First-principles data

## Ti4Co8Sn3Si [R-3m], on the lattice of Mn4Co8Sn3Si
PBEsol results
electronic DOS in a window of about ±0.4 eV centered on the Fermi energy: 0.635 states/eV per atom
maximum local spin moment: 0.956 μB

## FeRh2Te4 [P-1]
PET-OMat-S (machine-learned potential) results
modulus of rigidity (Hill average): 30.05 GPa
polycrystalline Young's modulus (Hill): 76.86 GPa
maximum zone-centre phonon frequency ω_max of the modelled cell: 190.2 cm⁻¹
Poisson's ratio (Hill): 0.279
longitudinal wave velocity of the polycrystalline aggregate: 3.473 km/s
S-wave velocity of the polycrystalline material: 1.924 km/s

## AlGa₂In₂Sb₅ [C222₁]
HSE06 results
energy difference ΔE with respect to the I-4m2 ordered configuration: -2.132 meV atom⁻¹

## AuCuS [Cmcm]
WC results
calculated VBM–CBM gap: 0.00 eV

## AgFeBr2I2 [C2]
r2SCAN+rVV10 results
magnetization M: 0.00 μB/atom

## zirconium disilicide (ZrSi₂) [P6₂22]
HSE06 results
B_0: 143 GPa

## CuSiPS [R3m], on the lattice of CuSiAsS
PBE0 results
strong-absorption edge at α = 10 × 10⁴ cm⁻¹: 2.686 eV
reflectivity R(λ = 589 nm): 26.81 %
optical constant n at 589 nm: 3.146
absorption index k at 589 nm: 0.070
optical constant n at 193 nm: 2.609
absorption index k at 193 nm: 2.199

## CeNiSi [I41md]
PBEsol+SOC results
electronic DOS in a window of about ±0.2 eV centered on the Fermi energy: 1.577 states/eV per atom

## Al₈Ta [I4/mmm]
HSE06 results
calculated VBM–CBM gap: 0.00 eV

## Pb₆S₅Se [C2/m]
r²SCAN results
E_form: -0.67 eV/atom

## Hg₂STe₂Zn [I-4m2]
r²SCAN results
E_form: -0.33 eV/atom

## NiPdSn₂Sr [P4/nmm]
r²SCAN results
calculated density: 7.336 g/cm^3
mean NN distance: 2.795 Å
unit-cell parameter a: 4.535 Å
c-axis length: 10.79 Å
average distance from the Pd site to its 5 nearest neighbors: 2.727 Å

## AsSeSn [Pnna]
HSE06 results
calculated minimum direct band gap: 2.088 eV

## Al₂Fe₇ [P-3m1]
BEEF-vdW results
electronic DOS in a window of about ±0.2 eV centered on the Fermi energy: 0.786 states/eV per atom
near-E_F spin polarization: -25.43 %
maximum local spin moment: 2.325 μB

## C₆N₆Na₂Pt [P-31m]
HSE06 results
unit-cell parameter a: 6.691 Å
c-axis length: 6.728 Å
calculated density: 2.528 g/cm^3
mean NN distance: 1.398 Å
minimum first-shell distance around C: 1.155 Å
longest C–neighbour distance in the first coordination sphere: 1.155 Å

## C5H5Cl3Ti [P21/m]
optB88-vdW results
calculated VBM–CBM gap: 2.49 eV

## Ir8Ni [I4/mmm], +2% biaxial strain in the (110) plane
OFR2 results
reflectivity R(λ = 589 nm): 76.57 %
optical constant n at 589 nm: 2.750
absorption index k at 589 nm: 5.735
optical constant n at 193 nm: 0.928
absorption index k at 193 nm: 1.837

## Ag₆Au₂In [Immm]
PBEsol results
B_0: 124 GPa

## Ga₂MgSe₃Te [P1], P1 ordered phase, 50% dissimilar pairs
HSE06 results
calculated VBM–CBM gap: 2.56 eV

## Co₅IrNi₄ [P3m1]
PBEsol results
unit-cell parameter a: 2.520 Å
c-axis length: 19.94 Å
calculated density: 10.93 g/cm^3
mean NN distance: 2.437 Å
minimum first-shell distance around Co: 2.413 Å
longest Co–neighbour distance in the first coordination sphere: 2.565 Å

## Sb3TeS2 [P-3m1]
HSE06+D3(BJ) results
remark: doubtful: it includes the strain energy of another functional's geometry
E_form: -0.17 eV/atom

## NbSn4S8Se2 [P3m1]
HSE06 results
electronic DOS in a window of about ±0.4 eV centered on the Fermi energy: 0.114 states/eV per atom

## Cu₂Se₄Sr [I4₁/a], +3.6% isotropic strain within the (001) plane
HSE06 results
calculated VBM–CBM gap: 0.00 eV

## GePb₆Sn [Pmm2], at 1.5 GPa
r²SCAN results
atomic volume: 37.0 A^3/atom

## Ge₃Ni₂Si [Aem2]
PET-OMat-S (machine-learned potential) results
atomic volume: 14.7 A^3/atom

## MoS₂Se₂W [R3m]
SG4 results
calculated VBM–CBM gap: 0.84 eV
measured: MoS2Se2W (alloy, P63/mmc): optical gap = 1.74 eV (nanostructure, UV-Vis absorbance)

## Hg₂Mg₂STe₃ [Pmmm]
PBEsol results
atomic volume: 24.9 A^3/atom

## NiZrGeAs [P4/nmm], at 4 GPa
PBEsol+DMFT results
largest long-lived d-shell local moment in the paramagnetic state: 0.133 μB
largest instantaneous d-shell magnetic moment: 0.971 μB
quasiparticle mass enhancement: 1.235

## BiNaO₆RuSb [R3]
HSE06 results
maximum local spin moment: 0.846 μB

## MnSe₄TeZn₄ [I-4], constrained to the Cd₄MnSe₄Te lattice
HSE06 results
single-crystal elastic constant C44: 24.22 GPa
maximum local spin moment: 4.699 μB
Poisson's ratio (Hill): 0.167
longitudinal wave velocity of the polycrystalline aggregate: 3.485 km/s
S-wave velocity of the polycrystalline material: 2.204 km/s
Debye temperature from elastic constants: 233.7 K

## C₆H₁₆Cu₂N₂O₁₂ [P-1], at 1.5 GPa
r2SCAN+D3(BJ) results
remark: without LO-TO splitting
highest-frequency Γ mode without LO–TO splitting: 3525 cm⁻¹

## Si₅Sn₇ [Pm]
PET-MAD-S 1.6 (machine-learned potential) results
E_form: 0.15 eV/atom